Calculated properties

Within DFT (PBEsol), ordered Si0.5Ge0.5 in Pmma, No. 51 (-3% biaxial (010) strain at constant perpendicular cell length) (remark: without LO-TO splitting) is found to have a highest phonon wavenumber at q = 0 (without LO–TO splitting) of 520 cm⁻¹. Experiment gives Si0.5Ge0.5 (diamond-type random alloy, Fd-3m) a highest zone-centre phonon of 490 cm⁻¹ (film, 300 K, Raman scattering).

zinc-blende SiC (uniaxial strain ε = +1.2% along [110]) was studied in r2SCAN meta-GGA, where its density equals 3.197 g/cm3, its avg. NN distance r_NN equals 1.887 Å, its min. Si–1NN distance equals 1.887 Å, its longest Si–neighbour distance in the first coordination sphere equals 1.896 Å and its average Poisson strain equals -0.169 %. Measurements on unstrained SiC (cubic, F-43m) find a density of 3.2 g/cm³ (298 K).

Within PBE+D3(BJ), Pt3SSe5 in P3m1, No. 156 (under biaxial strain of +3% in the (0001) plane) is found to have a volume of 19.6 A^3/atom.

HfZrSe3Te in P3m1, No. 156 (under biaxial strain of -0.5% in the (0001) plane) was studied in DFT-LDA, where its near-Fermi-level density of states (DOS, window half-width ≈ 0.2 eV) equals 0.201 states/eV per atom.

Within MACE-MPA-0 (machine-learned potential), ScCd4 in I4/m, No. 87 (uniaxial strain ε = -1% along [001]) is found to have a volume of 22.0 A^3/atom.

Within r2SCAN+D3(BJ), PbSnSSe in Amm2, No. 38 (at 6 GPa) is found to have a computed band-gap energy of 0.55 eV.

BiVC2 in R3m was studied in PBE+D3(BJ), where its minimum optical phonon frequency ω_min at the Γ point (imaginary modes negative) equals 82.15 cm⁻¹.

Cd3Se2Te in P3m1, No. 156 was studied in MACE-MPA-0+D3(BJ) (machine-learned potential), where its minimum optical phonon frequency ω_min at the Γ point (imaginary modes negative) equals 25.48 cm⁻¹.

Within r2SCAN meta-GGA, a sheet of NbTiS4 is found to have a work function φ of 6.36 eV.

Within DFT (PBE), Sr3FeWO7 in I4mm, No. 107 (under +1.8% shear between [001] and [110]) (remark: doubtful) is found to have a near-Fermi-level density of states (DOS, window half-width ≈ 0.4 eV) of 0.311 states/eV per atom and a spin polarization near the Fermi level of -47.13 %.

Within DFT-LDA, In2GaAl3N6 in Cm, No. 8 (remark: doubtful: it includes the strain energy of another functional's geometry) is found to have a formation energy of -1.02 eV/atom.

Within DFT (PBEsol), In4P2BiSb in R3m, No. 160 is found to have a computed band-gap energy of 0.00 eV.

BaCaZr2O6 in P4/mmm, No. 123 was studied in DFT (PBE) (remark: doubtful), where its orientationally averaged effective hole mass (harmonic average) equals 1.310 m0.

Within vdW-DF2, WNb3Se7Te in P3m1, No. 156 (under biaxial strain of +0.75% in the (0001) plane) (remark: doubtful) is found to have a near-Fermi-level density of states (DOS, window half-width ≈ 0.4 eV) of 0.594 states/eV per atom.

Within GW (G0W0 from PBE), ordered In0.5Al0.5Sb in P3m1, No. 156 (under biaxial strain of +1% in the (0001) plane) is found to have a computed E_g^dir of 0.884 eV.

PdSe in P63/mmc was studied in DFT-LDA, where its near-Fermi-level density of states (DOS, window half-width ≈ 0.2 eV) equals 0.460 states/eV per atom.